First-principles data

With GW (G₀W₀@PBE), we obtain for Si7Ge (space group P-43m) a calculated band gap of 0.90 eV.

Calculations on Li2AgF3 (space group C2/m) with RPBE+D3 yield a calculated band gap of 2.26 eV.

With LDA, we obtain for TeSe5 (space group C2) (C2 order with 17% unlike pairs) (remark: doubtful: it includes the strain energy of another functional's geometry) a ΔE_f of 0.01 eV/atom.

Calculations on TiWSi4 (space group Amm2) with PET-OMat-S (machine-learned potential) yield a ΔE_f of -0.25 eV/atom.

Calculations on Cs2RbCrO3 (space group P21/c) with PBE+U yield a volume per atom of 23.5 A^3/atom.

Calculations on TaNbC2 (space group P-6m2) (under biaxial strain of +0.8% in the (0001) plane) with PBE yield a density of states N(E) averaged over approximately E_F ± 0.2 eV of 0.419 states/eV per atom and a Fermi-surface average of v_F of 6.395 10⁵ m/s.

With r²SCAN, we obtain for a two-dimensional (2D) nanosheet of SnGeBi4Te8 a directional harmonic mean hole mass ⟨1/m_h*⟩⁻¹ of 0.606 mₑ.

With PBE, we obtain for Sn2STe (space group P4/mmm) a ΔE_f of -0.26 eV/atom.

Calculations on Ti2VCN2 (space group C2/m) (under biaxial strain of -0.5% in the (100) plane) with PBEsol yield a volume per atom of 9.1 A^3/atom.

Calculations on Sr2ZrNbO6 (space group P4/mmm) with PBE (remark: doubtful: it includes the strain energy of another functional's geometry) yield a ΔE_f of -3.04 eV/atom.

With SevenNet-0 (machine-learned potential), we obtain for ScAl3O6 (space group R32) (R32 order with 50% unlike pairs) a ΔE_f of -3.11 eV/atom.

With PBEsol, we obtain for tungsten phosphide (WP) (space group I41md) (at the lattice parameters of TaP) a density of states N(E) averaged over approximately E_F ± 0.2 eV of 0.594 states/eV per atom, a Fermi-surface average of v_F of 4.383 10⁵ m/s, a G_H of 101.4 GPa, a modulus of elasticity (Hill average) of 256.4 GPa, an elastic stiffness c11 of 318.9 GPa and an elastic stiffness c12 of 130.2 GPa.

With HSE06@PBE, we obtain for YGaAl2N4 (space group P-42m) (+5.4% shear strain between [110] and [001]) a calculated minimum direct energy gap of 3.644 eV.

With PBEsol, we obtain for AgTiCo6C2 (space group P4/mmm) (on the lattice of MgTiCo6C2) a ⟨d_NN⟩ of 2.007 Å and a mean Ag-site bond distance (CN = 12) of 2.703 Å.

Calculations on MgHgAl4O8 (space group F-43m) with PBEsol yield a ΔE_f of -2.62 eV/atom.

With LDA, we obtain for Li4TiO4 (space group Cmcm) (-1% uniaxial strain along [001]) a calculated minimum direct energy gap of 4.532 eV.

Calculations on YReIr2Si2 (space group Cmmm) with PBE yield a ρ_calc of 11.94 g/cm3, a ⟨d_NN⟩ of 2.581 Å, an a-axis lattice constant of 5.524 Å, a lattice parameter b of 9.663 Å, a lattice constant c of 3.730 Å and a mean Ir-site bond distance (CN = 8) of 2.612 Å.

With PBEsol, we obtain for CrMnO4 (space group Cmmm) (at 10 GPa) a density of states N(E) averaged over approximately E_F ± 0.2 eV of 0.366 states/eV per atom, a spin polarization near the Fermi level of -65.45 % and a highest spin moment of any atom of 2.342 μ_B.

Calculations on NbNi9Ga2 (space group P4/mmm) (-2% biaxial strain in the (001) plane) with PBEsol yield an out-of-plane strain normal to (001) of 2.477 %.

With SCAN, we obtain for LaNi2Si (space group R-3m) a density of states N(E) averaged over approximately E_F ± 0.2 eV of 0.593 states/eV per atom and a Fermi-surface average of v_F of 4.684 10⁵ m/s.

With PBE, we obtain for a two-dimensional (2D) nanosheet of NbSeS a density of states N(E) averaged over approximately E_F ± 0.2 eV of 0.897 states/eV per atom.

Calculations on Hg3SSeTe (space group P3m1) with MACE-MPA-0 (machine-learned potential) yield a volume per atom of 31.8 A^3/atom.

With PET-OMAD-S (machine-learned potential), we obtain for GaSbP6 (space group R3m) (under biaxial strain of -2% in the (0001) plane) a volume per atom of 18.6 A^3/atom.

With PBE, we obtain for CoNiB (space group Ima2) (under biaxial strain of -1.5% in the (001) plane) a total magnetic moment per atom of 0.20 Bohr magnetons per atom.

Calculations on Sr3MgPtO6 (space group R-3c) (-1.6% [1-100] uniaxial strain) with LDA (remark: doubtful) yield an electron effective mass of 3.18 mₑ.

Calculations on Cu2CN2 (space group I4/mmm) (-1.5% biaxial strain in the (100) plane) with r²SCAN yield an E_strain of 2.745 meV per atom and an average of the two in-plane principal stresses (tension taken as positive) of -2.413 GPa.

Calculations on Cu2InAlO4 (space group P-3m1) with PBEsol yield a ΔE_f of -1.52 eV/atom.

With PBE, we obtain for NaCuO (space group I4/mmm) (under biaxial strain of -3.6% in the (001) plane) (remark: doubtful) an average of the two in-plane principal stresses (tension taken as positive) of -5.062 GPa.

With LDA, we obtain for TaVSe5 (space group I4mm) (at 2 GPa) a density of states N(E) averaged over approximately E_F ± 0.2 eV of 0.642 states/eV per atom.

Calculations on Sr3Cr2O5F2 (space group I4/mmm) with PBE+U yield a ΔE_f of -3.06 eV/atom.

Calculations on m-hafnium oxide with LDA yield a calculated minimum direct energy gap of 3.921 eV. Experiment gives it a smallest direct gap of 5.61 eV (monoclinic, powder, 300 K, diffuse reflectance).

Calculations on Nb2O5 (space group P2/m) (-1% uniaxial strain along [010]) with PBE yield a volume per atom of 14.1 A^3/atom. Experimentally, unstrained Nb2O5 (C2/c) has a volume of 11.91 Å³/atom (diffraction).